DFT results

* hexagonal Zr-Ag-Cu compound ZrAgCu (P-6m2, #187): GAM density of states within about 0.4 eV of the Fermi level 0.684 states/eV per atom
* W-Mo compound W2Mo, thin (101)-oriented layer, slab thickness ca. 12 Å, Miller indices {310} in the underlying cubic lattice, Ta substitution at the outermost W positions: DFT (PBEsol) work function 3.87 eV
* zinc-blende MgS, neutral Mg vacancy defect, 54-atom host supercell, Mg-rich regime: DFT (r2SCAN) formation energy 6.65 eV
* monoclinic Sr3Cd2P4 (strontium cadmium phosphide) (C2/m, #12), (010) slab, thickness t = 4.3 Å: r²SCAN+D3(BJ)-ATM ionization potential 3.10 eV
* monoclinic HfZr3Ta2W2Si4 (Pm, #6): BLYP (remark: doubtful: it includes the strain energy of another functional's geometry) energy of mixing from Hf2TaWSi2 and Zr2TaWSi2 in the Pmn21 structure 0.191 meV/atom
* (001)-oriented monoclinic Ta2MoGe2Si4 surface (C2, #5), thickness t = 19.8 Å: hybrid DFT (HSE06) density of states within about 0.2 eV of the Fermi level 0.380 states/eV per atom
* tetragonal Mg2Cd3S4Te (I-4m2, #119), Cu atom occupying a Mg lattice site, x_Cu = 10%: DD-r²SCANH net spin moment of the cell 1 μB, largest spin moment on one atom 0.589 μB
* monoclinic Ca2ZrSnPN3 (Pm, #6): hybrid DFT (HSE06) (remark: doubtful) calculated band gap 0.26 eV
* monoclinic Rb2CaZn2Se4 (rubidium calcium zinc selenide) (C2/m, #12), (010) slab, thickness t = 8.2 Å: DFT (LDA) (remark: doubtful: it includes the strain energy of another functional's geometry) surface energy 0.57 J/m2
* rhombohedral YInSe2 (yttrium indium selenide) (R3m, #160): PET-OMat-S (machine-learned potential) shear modulus (Hill average) 18.10 GPa, Young's modulus (Hill average) 46.50 GPa, Poisson's ratio (Hill average) 0.284, longitudinal speed of sound in a polycrystal 3.413 km/s, transverse speed of sound in a polycrystal 1.873 km/s, elastic Debye temperature 202.1 K
* Sc3SiSe2 (C2/c): DFT (r2SCAN) shortest distance between two atoms 2.658 Å
* MnFe2Si (Fm-3m): DFT (PBEsol) volume 10.5 Å³/atom [expt.: volume 10.92 Å³/atom (diffraction)]
* monoclinic La3Pt2Si4 (lanthanum platinum silicide) (C2/m, #12): WC density of states within about 0.4 eV of the Fermi level 0.613 states/eV per atom
* cubic W-Ir compound WIr7 (Fm-3m, #225), neutral W-on-Ir antisite defect (next to 12 Ir), 32-atom host supercell, W-rich regime: DFT (r2SCAN) (remark: doubtful) formation energy -1.25 eV
* (311)-oriented α-Li2O surface, thickness t = 5.5 Å: hybrid DFT (HSE06) surface energy 1.48 J/m2
* tetragonal Sc4ZrN4 (scandium zirconium nitride) (I4/m, #87): DFT (r2SCAN) lattice constant a 7.193 Å, lattice constant c 4.500 Å